Computed values

| formula | space group | system | theory | remark | result | measured |
|---|---|---|---|---|---|---|
| ordered MoSi0.5Ge1.5 | C2, no. 5 | - | WC | - | calculated electronic band gap 0.00 eV | - |
| Ir2In2B | Immm | at 3 GPa | GGA-PBEsol | - | softest optical mode frequency at q = 0 (negative if unstable) 77.94 1/cm | - |
| Bi2Se2Te | Immm, no. 71 | - | HSE | - | calculated minimum direct band gap 0.888 eV | Bi2Se2Te (alloy, R-3m): band gap 0.25 eV (ARPES at 10-80 K) |
| BaCu4La | P6/mmm, no. 191 | - | PET-OMat-S (machine-learned potential) | - | mean atomic volume 22.9 A^3/atom | - |
| AuScSe2 | R3m, no. 160 | - | r²SCAN | - | mean atomic volume 23.5 A^3/atom | - |
| ordered Ba0.5Ca0.5 | Pm-3m, no. 221 | - | MS-PBEl | - | density of electronic states g(E) within roughly 0.2 eV on either side of the Fermi level 1.732 states/eV per atom; average v_F 2.404 10⁵ m/s | - |
| CaGaH5 | F-43m, no. 216 | - | PBEsol+D3 | without LO-TO splitting | highest Γ-point phonon frequency 1850 1/cm | - |
| ordered Mg0.5Cd0.5O | Pmmn, no. 59 | - | HSE | - | calculated electronic band gap 2.50 eV | - |
| C2Lu4SbSn | P-6m2, no. 187 | - | GGA-PBEsol | - | mean atomic volume 19.7 A^3/atom | - |
| Li3ScAs2 | P-3m1 | on the lattice of Li3GdAs2 | PET-OMat-S (machine-learned potential) | - | softest optical mode frequency at q = 0 (negative if unstable) 95.79 1/cm | - |
| GeO6Pb3 | R-3, no. 148 | - | TPSS | - | hole effective mass m_h* harmonically averaged over directions 1.051 m0 | - |
| GaMn | Cmcm, no. 63 | [100], [010] shear strain component = +2.4% | PET-OMat-S (machine-learned potential) | - | softest optical mode frequency at q = 0 (negative if unstable) 61.01 1/cm | - |
| Ag2Se3Sn | Imm2, no. 44 | - | MS-B86bl | - | mean atomic volume 28.2 A^3/atom | - |
| Sr3N2 (strontium nitride) | C2/m, no. 12 | - | HSE | - | formation energy -0.41 eV per atom | Sr3N2 (phase not stated): formation enthalpy -93.5 kcal/mol (298 K) |
| cubic double perovskite strontium aluminum tantalate | - | - | r²SCAN+D3(BJ)-ATM | - | calculated electronic band gap 4.19 eV | - |
| InGa2AlP4 | P-42m | +1% biaxial strain in the (001) plane, other dimensions held | DD-r²SCANH | - | calculated minimum direct band gap 2.153 eV | - |